Simulation summary

Within GGA-PBEsol, Al2GaGdO6 [Cm] is found to have a maximum spin magnetic moment on a single atom of 6.768 μB.

Within PBE+U, Ba2CoO6Re [I4/mmm] (with the lattice vectors of Sr2CoReO6) is found to have a maximum spin magnetic moment on a single atom of 2.751 μB.

Within DFT-LDA, CrInO3 [Pna21] (+2.4% biaxial strain parallel to (100)) is found to have a maximum spin magnetic moment on a single atom of 2.395 μB. Measurements on unstrained CrInO3 (Pnma) find an ordered moment of 2.5 μB (for Cr, 1.5 K, neutron powder diffraction).

Pb2FeNbO6 [Pmm2] (spins alternating (001) planes) was studied in r2SCAN meta-GGA, where its maximum spin magnetic moment on a single atom equals 4.066 μB. In the lab, PbFe0.5Nb0.5O3 (alloy, rhombohedral perovskite, R3) shows an ordered moment of 2.55 μB (polycrystal, for Fe, 4.2 K, neutron diffraction).

Ag2NiPd [Pmmm] (-0.8% biaxial strain parallel to (010)) was studied in GGA-PBE, where its maximum spin magnetic moment on a single atom equals 0.432 μB, its strain energy per atom equals 0.703 meV/atom and its average in-plane stress (tensile positive) equals -0.924 GPa.

Sr2HfMnO6 [P4/mmm] (at 15 GPa) was studied in GGA-PBEsol (remark: not the ground state), where its maximum spin magnetic moment on a single atom equals 2.600 μB.

Br5CoCs3 [I4/mcm] was studied in PBE+U, where its maximum spin magnetic moment on a single atom equals 2.636 μB.

Within r2SCAN meta-GGA, F6InKNi [Imma] is found to have a maximum spin magnetic moment on a single atom of 1.760 μB.

Within GGA-PBEsol, tolbachite (Cl2Cu) (+4.5% [100]/[010] shear strain) is found to have a maximum spin magnetic moment on a single atom of 0.492 μB. When Cl2Cu (C2/m) is measured, the ordered moment is 0.5 μB (for Cu, at 2 K, by neutron diffraction, on a powder).

Na3Ag3FeO4 [P63mc] was studied in PBE+U, where its maximum spin magnetic moment on a single atom equals 4.060 μB.

F3N3Ni2Ti2 [R3] (-2% biaxial strain parallel to (0001)) was studied in GGA-PBE, where its maximum spin magnetic moment on a single atom equals 1.359 μB, its strain energy per atom equals 9.722 meV/atom and its average in-plane stress (tensile positive) equals -6.608 GPa.

Cr3ReSi4 [R3] was studied in LAK (remark: doubtful), where its maximum spin magnetic moment on a single atom equals 1.851 μB.

Na2O15V6 [Cm] was studied in r2SCAN meta-GGA, where its maximum spin magnetic moment on a single atom equals 0.910 μB.

CrFe3O6 [R3] (+2% biaxial strain in the (0001) plane, other dimensions held) was studied in GGA-PBE, where its maximum spin magnetic moment on a single atom equals 3.515 μB and its average in-plane stress (tensile positive) equals 8.235 GPa.

Within GGA-PBE, As4BaNi8 [I4/m] is found to have a maximum spin magnetic moment on a single atom of 0.000 μB.

CuMn3O8Sc [P63mc] was studied in r2SCAN meta-GGA, where its maximum spin magnetic moment on a single atom equals 3.060 μB.